Calculated properties

RbCdAs [P4/nmm] by LAK -> mean atomic volume 31 A^3/atom
SiP [R3m] by MACE-MPA-0+D3(BJ) (machine-learned potential) -> mean atomic volume 20 A^3/atom [lab value: SiP (Cmc21): volume 20.64 Å³/atom (293 K, diffraction)]
C2 Cu1 K1 [P4/mmm] by vdW-DF3-opt2 -> mean atomic volume 22 A^3/atom [lab value: C2 Cu1 K1 (P42/mmc): volume 22.92 Å³/atom (diffraction)]
Cl3 Cs2 Tl1 [Immm] by MACE-MPA-0 (machine-learned potential) -> mean atomic volume 41 A^3/atom